Simulation summary

La6As2PSb3 (C2/m) by DFT (LDA) => electronic density of states near the Fermi level (within about 0.4 eV) 0.223 states/eV per atom
intermetallic VNi3 (Fmmm) by DFT-HSE06 => electronic density of states near the Fermi level (within about 0.4 eV) 0.403 states/eV per atom, highest phonon frequency at q = 0 for the cell used in the calculation 301.6 cm-1
PNbO4 (I41/a) by r2SCAN+rVV10 => electronic density of states near the Fermi level (within about 0.4 eV) 0.381 states/eV per atom
palladium silver gold oxide Pd3Ag2AuO6 (P2/m) by DFT (LDA) => electronic density of states near the Fermi level (within about 0.4 eV) 0.366 states/eV per atom
ZrSi5C4Ge2 (P3m1) by DFT-PBEsol => electronic density of states near the Fermi level (within about 0.4 eV) 0.270 states/eV per atom
eta-trimanganese dinitride, -1.5% biaxial strain in the (001) plane by TM => electronic density of states near the Fermi level (within about 0.4 eV) 0.483 states/eV per atom, largest on-site spin moment 3.268 μ_B; vs experiment: unstrained Mn3N2 (I4/mmm): ordered moment = 3.4 μB (for Mn, 11 K, neutron powder diffraction)
MnTiBaAs2O (Pmmm) by AM05 => electronic density of states near the Fermi level (within about 0.4 eV) 0.578 states/eV per atom, spin polarization P close to the Fermi level -6.96 %, largest on-site spin moment 2.940 μ_B
lanthanum manganese aluminum carbide LaMn2Al2C (P4/mmm) by DFT-HSE06 => electronic density of states near the Fermi level (within about 0.4 eV) 0.361 states/eV per atom, spin polarization P close to the Fermi level -4.79 %, largest on-site spin moment 3.414 μ_B
Ti2MgO4 spinel (Fd-3m), +1% uniaxial strain along [001] by DFT-HSE06 => electronic density of states near the Fermi level (within about 0.4 eV) 0.338 states/eV per atom, energy relative to the unstrained structure 0.460 meV/atom, stress along the uniaxial loading direction (positive for tension) 1.402 GPa
cesium mercury bromide Cs2HgBr (Cmcm) by r2SCAN+SOC => electronic density of states near the Fermi level (within about 0.4 eV) 0.419 states/eV per atom
ordered SrZn0.5Cd1.5AlSi (C2) by DFT-r2SCAN => electronic density of states near the Fermi level (within about 0.4 eV) 0.231 states/eV per atom
intermetallic LaYZnGa (Imm2) by DFT-r2SCAN => electronic density of states near the Fermi level (within about 0.4 eV) 0.694 states/eV per atom, highest phonon frequency at q = 0 for the cell used in the calculation 161.2 cm-1
ordered IrSi1.5Ge0.5 (Pm) by HSE12s => electronic density of states near the Fermi level (within about 0.4 eV) 0.250 states/eV per atom, ΔE_mix vs. Pnnm IrGe2 and Pnnm IrSi2 -1.588 meV/atom
Ti2AlN (R3m) by optB86b-vdW => electronic density of states near the Fermi level (within about 0.4 eV) 0.460 states/eV per atom
intermetallic NbW3 (P4/mmm) by DFT (LDA) => electronic density of states near the Fermi level (within about 0.4 eV) 0.403 states/eV per atom
MnP-type vanadium(II) sulfide by HSE12 => electronic density of states near the Fermi level (within about 0.4 eV) 0.375 states/eV per atom